Computed values

FeNi2O3 (P-3m1) was studied in PBEsol (remark: not the ground state), where its cell volume per atom equals 9.1 Å³/atom.
Within HSE06, ordered MoS1.75Se0.25 (P3m1, no. 156) is found to have a calculated E_gap of 1.16 eV.
Within PBE, GeHf2O6 (C222) (+2% biaxial strain in the (100) plane) is found to have a strain energy per atom of 4.409 meV per atom and an avg. in-plane stress (+ = tension) of 1.647 GPa.
ordered Si1.5Ge0.5C (P3m1, no. 156) was studied in MACE-MPA-0 (machine-learned potential), where its incompressibility equals 113 GPa.
InBiGaAlSb4 (Aem2, no. 39) (biaxially strained by -3% in the (100) plane) was studied in r2SCAN, where its length of lattice vector a equals 9.432 angstrom, its b-axis length equals 8.807 angstrom, its unit-cell edge length c equals 12.86 angstrom, its ρ equals 5.643 g/cm³, its average distance from each atom to its closest neighbor equals 2.728 angstrom and its shortest Ga–neighbor distance in the first coordination shell equals 2.653 angstrom.
Bi2O2Se (I4/mmm, no. 139) (under 3 GPa) was studied in PBEsol, where its harmonic average of the effective mass of holes over crystal directions equals 0.477 m_e. In experiments on Bi2O2Se (I4/mmm) at ambient pressure, the hole mass is 0.3 m_e (single crystal, transverse, ARPES).
Within LDA (VWN), TaP (P-6m2, no. 187) (biaxially strained by -0.75% in the (11-20) plane) is found to have a calculated E_gap of 0.00 eV. In the lab, unstrained TaP (I41md) shows a band gap of 0 eV (metallic, no gap).
Within MACE-MPA-0 (machine-learned potential), V2WHf2C5 (R-3m, no. 166) is found to have a frequency of the lowest Γ-point optical mode (negative values denote imaginary frequencies) of 79.14 1/cm.